{"compound": "gallium(III) antimonide (GaSb)", "system": "(110) face, 4.3 Å slab", "experiment": "electron affinity 4.06 eV (single crystal, (110) face, photoelectric threshold minus gap)", "method": "DFT (PBEsol)", "conduction band minimum below the vacuum level [eV]": 3.92}
{"compound": "rock salt zirconium(III) nitride", "system": "(001) face, 9.1 Å slab", "method": "DFT (r2SCAN)", "N(E) within ~0.2 eV of EF [states/eV per atom]": 0.470}
{"compound": "ordered Sc0.75Al0.25N", "space_group": "Pmmm", "system": "neutral point defect V_{Al}, +0.75% biaxial strain in the (100) plane (cubic {110}), 32-atom supercell", "method": "hybrid DFT (HSE06)", "calculated width of the largest electronic gap close to EF [eV]": 1.339, "calculated highest occupied to lowest unoccupied eigenvalue gap [eV]": 0.000}
{"compound": "GaAlAsBi", "space_group": "R3m", "method": "DFT (r2SCAN)", "formation energy per atom [eV/atom]": -0.17}
{"compound": "AlW2", "space_group": "Fmmm", "system": "(001) surface, 13.1 Å film", "method": "BLYP", "remark": "doubtful: it includes the strain energy of another functional's geometry", "E_surf [J/m²]": 2.83}
{"compound": "K4IrO4", "space_group": "I4/m", "system": "(100) face, 11.7 Å slab", "method": "PW91", "conduction band minimum below the vacuum level [eV]": 0.89}
{"compound": "9R elemental lithium", "space_group": "R-3m", "method": "WC", "N(E) within ~0.4 eV of EF [states/eV per atom]": 0.468}
{"compound": "Pb5S2Se2Te", "space_group": "R-3m", "system": "(11-20) surface, 6.5 Å film", "method": "HSE03", "remark": "doubtful: the step to a band edge, which was taken from another method's bands, may not hold here", "calculated energy gap [eV]": 0.00}
{"compound": "TaWMo2Si8", "space_group": "Pmmm", "system": "point defect In_{Si} (next to 4 Mo, 5 Si and 1 Ta), doped with 6.25% indium", "method": "DFT (PBEsol)", "N(E) within ~0.4 eV of EF [states/eV per atom]": 0.257}
{"compound": "15R-ZnS", "space_group": "R3m", "system": "Bi substituting for S (site 4 of 5), 1 in 20", "method": "DFT (PBE)", "remark": "doubtful: the moment doesn't fit the electron count, so bands are partly filled on this k-mesh", "net magnetic moment of the simulation cell (spin only) [Bohr magnetons]": 0.556, "largest on-site spin moment [Bohr magnetons]": 0.094}
{"compound": "ordered Mg0.5Cd0.5Cl2", "space_group": "P2/c", "method": "MACE-MPA-0+D3(BJ) (machine-learned potential)", "atomic volume [A^3/atom]": 23.1}
{"compound": "AlGa5P6", "space_group": "Cm", "system": "(010) face, 11.7 Å slab", "method": "DFT (PBE)", "calculated energy gap [eV]": 1.18}
{"compound": "NiFe", "space_group": "Cmmm", "system": "point defect Cr_{Fe} (site 1 of 2), 1/18 substitution", "method": "MACE-MPA-0 (machine-learned potential)", "substitution energy E_sub [eV]": 0.26}
{"compound": "Na2BaMgP2O8", "space_group": "P-3", "experiment": "volume 12.17 Å³/atom (diffraction)", "method": "DFT (PBE)", "atomic volume [A^3/atom]": 12.5}
{"compound": "In6Te5S", "system": "sheet", "method": "DFT (LDA)", "remark": "doubtful", "conduction band minimum below the vacuum level [eV]": 4.29}
{"compound": "alpha-cristobalite SiO2", "space_group": "P41212", "system": "(001) surface, 6.8 Å film", "experiment": "SiO2 (amorphous): mean surface energy 0.26 J/m² (296 K, total surface energy, anhydrous, heat of solution)", "method": "DFT (PBE)", "remark": "doubtful: it includes the strain energy of another functional's geometry", "E_surf [J/m²]": 1.98}